DFT results

DFT (r2SCAN) predicts that Mn5GaSi (P4/nmm) has a bulk modulus of 104 GPa.

DFT (r2SCAN) gives Bi2NaNb4Ta10W7 (P4/mmm) a volume of 18.4 Å³/atom.

DFT (PBEsol) predicts that Ni2Sn (P63/mmc) has a bulk modulus of 170 GPa.

DFT (r2SCAN) predicts that CaGa2Rh3 (P6/mmm) has a volume of 17.1 Å³/atom.

DFT (PBEsol) predicts that a (10-14)-oriented surface of Y2C (diyttrium carbide) (R-3m) has a work function of 2.84 eV. Experimentally, Y2C (R-3m) has a work function of 2.9 eV (polycrystal, photoelectron spectroscopy).

a hydrogen-like model (on r²SCAN+rVV10's band mass) gives a Ge dopant on an Al site in Al11As27Mg8Sn8 (I-4) (remark: a hydrogen-like estimate) a Ge's donor level below the conduction-band bottom of 0.01 eV and a defect's deepest level, from the nearer band edge of 0.01 eV.

DFT (r2SCAN) predicts that Ge6Mg4Rh7 (Im-3m) has a magnetic moment of 0.00 μB/atom.

r²SCAN+rVV10 gives KO4PtV (C2/m) a magnetic moment of 0.00 μB/atom.

an estimate of Ce³⁺'s light (r²SCAN+U ΔSCF and a learned potential's force constants, scaled to measurement) predicts that GeO5Sr3 (P4/ncc) has an estimated energy of Ce³⁺'s 5d-4f emission of 2.62 eV.

DFT (r2SCAN) gives Sb2SiV4 (I4/mcm) a bulk modulus of 89 GPa.

DFT (r2SCAN) predicts that a (113)-oriented surface of AsCuMg (P4/nmm) has a surface energy of 0.76 J/m2.

the study of a defect (r²SCAN, against HSE06's band edges, with one trapped carrier's self-interaction removed) gives a N dopant on an O site in Cu2O11Ta4 (C2/c) a defect's formation energy in mid-gap, under the growth that favours it of 3.20 eV.

DFT (r2SCAN) gives RhSiTi (Pnma) (slab: large) an adsorption energy of H2O by r2SCAN of -1.01 eV, an adsorption energy of NH3 by r2SCAN of -1.28 eV and an adsorption energy of H2O less that of NH3 by r2SCAN of 0.27 eV.

r²SCAN+rVV10 gives CrMg3N4 (I-42m) a volume of 11.9 Å³/atom.

rev-vdW-DF2 gives Ba4O3 (R-3m) a density of 5.51 g/cm³, an energy above competing phases of 46 meV/atom and a states at Fermi level of 0.43 per eV per atom.

DFT (r2SCAN) gives CaO4RbV (P21/m) a density of 3.26 g/cm³, an energy above competing phases of 12 meV/atom and a cohesive energy of 5.49 eV/atom.

a learned potential, on a structure that the potential relaxed and DFT didn't predicts that Fe4Li2Ti5 (I4/mmm) has a volume by a learned potential, on a structure that it relaxed and DFT didn't of 14.53 Å³ per atom, a formation energy by a learned potential, on a structure that it relaxed and DFT didn't of -0.119 eV per atom and an energy above rivals by a learned potential, on a structure that it relaxed and DFT didn't of 106 meV per atom.

DFT (r2SCAN) gives Bi2MgO5 (Pbca) a volume of 14.0 Å³/atom.

hybrid DFT (HSE06) predicts that As3B4P (I-42m) has a theoretical band gap of 1.82 eV.

r²SCAN+rVV10 predicts that the (100) surface of Ag3TaTe4 (P-43m) (atoms: as cut, against: TiO2) has a semilocal ionisation energy of 4.38 eV, a semilocal electron affinity of 2.96 eV, a barrier for electrons from rutile TiO2 without a hybrid of 2.39 eV, a barrier for holes from rutile TiO2 without a hybrid of -3.18 eV and a limiting barrier from rutile TiO2 without a hybrid of -3.18 eV.

r²SCAN+U predicts that GeO32VW7Y7 (P1) has a bulk modulus of 153 GPa.

hybrid DFT (HSE06) gives CaMg2AsP (P3m1) a theoretical least direct gap of 2.82 eV.

DFT (r2SCAN) predicts that CeO16ThTi6 (Cm) (remark: without LO-TO splitting) has a highest zone-center phonon of 882 cm-1.

a fit to the RPA's screening (on r²SCAN's bands) predicts that CaHgO14Ta3Tl3 (R-3m) has an inverse range of the screening of 1.36 Å⁻¹.